DFT-PBEsol gives ZnSiSb₂ (I-42d, #122) a cell volume per atom of 27.2 A^3/atom.
MACE-MPA-0 (machine-learned potential) gives BaAg2SbAs (I4mm) (1 + 1 superlattice) a cell volume per atom of 25.9 A^3/atom.
PET-OMat-S (machine-learned potential) gives Ni2ZrTi (C2/m) (2 + 2 superlattice) a cell volume per atom of 15.3 A^3/atom.
PET-OMAD-S (machine-learned potential) gives Ta₂Ti₂C₃ (C2/m, #12) a cell volume per atom of 11.7 A^3/atom.
AM05 predicts that Ru₂Hf₂SiGe (P-6m2, #187) (superlattice period 1 + 1) has a cell volume per atom of 15.9 A^3/atom.
DFT-r2SCAN predicts that zirconium titanate (Pmn2₁, #31) (superlattice period 2 + 2) has a cell volume per atom of 12.8 A^3/atom.
DFT-PBEsol predicts that Ga₂AuCuTa₈ (P422, #89) (superlattice period 1 + 1) has a cell volume per atom of 16.7 A^3/atom.
SevenNet-0 (machine-learned potential) predicts that CuCoWTi (Pm, #6) (remark: doubtful: it relaxed to a cell whose proportions differ from the given one's by over 8%) has a cell volume per atom of 13.6 A^3/atom.
DFT-PBEsol gives SnPt₂GeO₂ (Pc, #7) (superlattice period 2 + 2) a cell volume per atom of 14.8 A^3/atom.
DFT-PBEsol predicts that Cr3Si-type NiV₃ has a cell volume per atom of 12.2 A^3/atom.
DFT-r2SCAN predicts that BiLaLi₂Se₄ (P2/m, #10) has a cell volume per atom of 25.1 A^3/atom.
DFT-r2SCAN predicts that AgNb₅ (Cmmm, #65) has a cell volume per atom of 17.8 A^3/atom.
r2SCAN+D3(BJ) predicts that ZrTiCl4Br4 (P-1) (2 + 2 superlattice) has a cell volume per atom of 28.8 A^3/atom.
DFT-PBEsol gives InAlGa₂PAs₃ (Pm, #6) (superlattice period 1 + 1) a cell volume per atom of 23.3 A^3/atom.
OFR2 gives cadmium diarsenide (I4₁22, #98) a cell volume per atom of 24.8 A^3/atom.
DFT-HSE06 predicts that MoAsP (Pmc2₁, #26) (superlattice period 1 + 1) has a cell volume per atom of 15.5 A^3/atom.
PET-MAD-S 1.6 (machine-learned potential) predicts that Cu2InAlS2Te2 (P1) has a cell volume per atom of 23.9 A^3/atom.
DFT-PBEsol gives Ba2Ca4SeTe5 (C2/m) a cell volume per atom of 33.7 A^3/atom.
Stillinger-Weber (force field) gives Zn₂SeS (P3m1, #156) (superlattice period 4 + 4) a cell volume per atom of 21.3 A^3/atom.
DFT-PBEsol predicts that GaCo₃ (I4/mmm, #139) has a cell volume per atom of 11.1 A^3/atom.
DFT-r2SCAN predicts that CdZnY₆N₂ (Pmma, #51) (superlattice period 2 + 2) has a cell volume per atom of 21.7 A^3/atom.
DFT-HSE06 gives Rb2AlGaS4 (Pm) (2 + 2 superlattice) a cell volume per atom of 32.7 A^3/atom.
DFT-PBEsol predicts that TiZrHf₂C₂Si₂ (P1, #1) (superlattice period 2 + 2) has a cell volume per atom of 14.6 A^3/atom.
MACE-MPA-0 (machine-learned potential) predicts that PtNiCo₆ (P4/mmm, #123) (superlattice period 2 + 2) has a cell volume per atom of 11.7 A^3/atom.
SCAN predicts that SiSe2 (I-42d) has a cell volume per atom of 26.2 A^3/atom. In experiments on SiSe2 (Ibam), the volume is 28.28 Å³/atom (diffraction).
DFT-r2SCAN gives AgIn (Pnma) a cell volume per atom of 20.9 A^3/atom.
PET-OMat-S (machine-learned potential) gives InBAl₄P₂Sb₄ (Pmm2, #25) (superlattice period 2 + 2) a cell volume per atom of 25.7 A^3/atom.
MACE-MPA-0+D3(BJ) (machine-learned potential) predicts that SnZrSi₂O₈ (I-4, #82) (superlattice period 1 + 1) has a cell volume per atom of 10.0 A^3/atom.
OFR2 gives Sr₂Ag₂PBi (P3m1, #156) a cell volume per atom of 26.1 A^3/atom.
DFT-r2SCAN gives MgNd2CoCd (P4/mmm) (remark: doubtful: the cell isn't fully relaxed) a cell volume per atom of 26.7 A^3/atom.
OFR2 predicts that MoMnFeGa (F-43m) has a cell volume per atom of 12.2 A^3/atom.
DFT-r2SCAN predicts that CuLiBa₂As₂ (C2/m, #12) (superlattice period 1 + 1) has a cell volume per atom of 30.4 A^3/atom.